As measured, Te (hexagonal, P3121) has an electron affinity of 4.44 eV. HSE03 gives a (10-11)-oriented surface of trigonal Te (9.5 Å thick layer) (remark: doubtful: the step to a band edge, which was taken from another method's bands, may not hold here) an electron affinity (EA) of 4.45 eV.

GGA-PBE gives MgZnO2 (C2/m) an a-axis lattice constant of 13.22 Å, a b lattice parameter of 3.043 Å, a c-axis lattice parameter of 6.065 Å, a density ρ of 5.106 g/cm³, a mean nearest-neighbour (NN) spacing of 2.129 Å and a conventional unit cell angle β of 103.3 degrees.

In experiments on WSSe (alloy, P63/mmc), the optical gap is 1.77 eV (1 layer, micro-photoluminescence peak). PBE+D3(BJ) gives a sheet of WSSe (R3m) (3 layers) a computed E_g (direct) of 0.730 eV.

PBE+D3(BJ) gives arsenic on the sulfur site (AsS) in TaWS2Se2 (P-6m2) (doped with 25% arsenic) a DOS within ~0.4 eV of E_F of 0.456 states/eV per atom.

GGA-PBE predicts that a neutral P vacancy (site 2 of 3) in a sheet of AsP (36-atom cell, P-rich) (remark: doubtful: it includes the strain energy of another functional's geometry) has a defect formation enthalpy ΔH_f of 0.88 eV.

Experimentally, ZrGeO4 (I41/a) has a = 4.871, c = 10.57 Å (scheelite). GGA-PBEsol gives scheelite ZrGeO4 an a-axis lattice constant of 4.869 Å, a c-axis lattice parameter of 10.54 Å, a density ρ of 6.061 g/cm³, a mean nearest-neighbour (NN) spacing of 1.840 Å and a mean interatomic distance between germanium and its 4 nearest neighbouring atoms of 1.780 Å.

DFT-LDA predicts that a sheet of NiGaS2Br2 has a magnetic moment per atom of 0.00 Bohr magnetons per atom.

GGA-PBEsol gives a neutral beryllium vacancy defect (VBe) (10-fold site) in Be12Ti (C2/m) (beryllium-rich, 26 atoms/cell) a defect formation enthalpy ΔH_f of 2.04 eV.

In the lab, WP (Pnma) shows a = 5.722, b = 3.243, c = 6.211 Å (MnP-type orthorhombic, 300 K, Pnma setting, powder X-ray diffraction, on the paper's own axes) and a density of 12.06 g/cm³ (MnP type, direct density measurement). GGA-PBE predicts that MnP-type WP has an a-axis lattice constant of 5.760 Å, a b lattice parameter of 3.270 Å, a c-axis lattice parameter of 6.249 Å, a density ρ of 12.12 g/cm³, a mean nearest-neighbour (NN) spacing of 2.475 Å and a closest atom–atom distance of 2.475 Å.

r2SCAN+D3(BJ) gives a 2D sheet of BiSbTe3 (R3m) (layer count 3) a mean nearest-neighbour (NN) spacing of 3.057 Å, a thickness between the outermost atoms of 28.28 Å and a mean interlayer spacing ⟨d⟩ of 10.42 Å.

r²SCAN predicts that gallium on the silicon site (GaSi) in wurtzite SiC (1 out of 18) has an a-axis lattice constant of 3.083 Å, a c-axis lattice parameter of 5.076 Å, an average nearest-neighbor distance at the 4-coordinate dopant site of 2.001 Å and a relative variation of the volume per atom of 1.139 %.

r²SCAN predicts that a (10-10)-oriented surface of dhcp Al (P63/mmc) (12.4 Å thick layer) (remark: doubtful) has a DOS within ~0.2 eV of E_F of 0.337 states/eV per atom.

PBE+D3(BJ) predicts that Li2Mg4GaAg (P4/mmm) (remark: doubtful: it includes the strain energy of another functional's geometry) has an energy of mixing ΔE_mix (reference states: LiMg2Ag and LiMg2Ga, both in space group Fm-3m) of -20.33 meV atom⁻¹.

vdW-DF predicts that Ge3Si (C2/m) (remark: doubtful: it includes the strain energy of another functional's geometry) has an enthalpy of formation of 0.08 eV per atom.

SevenNet-0 (machine-learned potential) predicts that a (010)-oriented surface of Te2GeO6 (P21/c) (6.9 Å thick layer) has a surface energy γ of 0.43 J m⁻².

GGA-PBEsol predicts that ZrTiSi2 (Pmn21) has an enthalpy of formation of -0.93 eV per atom.

GGA-PBEsol predicts that a (11-20)-oriented surface of GaVC2 (P3m1) (8.4 Å thick layer) has a surface energy γ of 1.52 J m⁻².

rev-vdW-DF2 predicts that silver on the platinum site (AgPt) (site 3 of 4) in Pt4GeSi3 (Pm) (1 out of 16) has a DOS within ~0.4 eV of E_F of 0.272 states/eV per atom.

SCAN predicts that a (11-20)-oriented surface of NaBeAs (P63/mmc) (3.8 Å thick layer) has a computed E_g (direct) of 2.123 eV.

GGA-PBEsol gives antimony on the tellurium site (SbTe) in Hg2STe (R3m) (1 out of 7) a DOS within ~0.4 eV of E_F of 0.159 states/eV per atom.

LAK gives a (001)-oriented surface of tetrarooseveltite (BiAsO4) (5.8 Å thick layer) (remark: doubtful: it includes the strain energy of another functional's geometry) a surface energy γ of 0.64 J m⁻².

HSE06@PBE predicts that a (11-20)-oriented surface of Cd2SeTe (P3m1) (4.5 Å thick layer) has an ionisation energy of 6.24 eV.

DFT-LDA predicts that Ag4Br3Cl (Pm-3m) (remark: doubtful: the gap is so narrow that the bands may be crossed or inverted) has a computed E_g of 0.02 eV.

GGA-PBE gives In2PAs (P-4m2) a bulk modulus K of 53 GPa.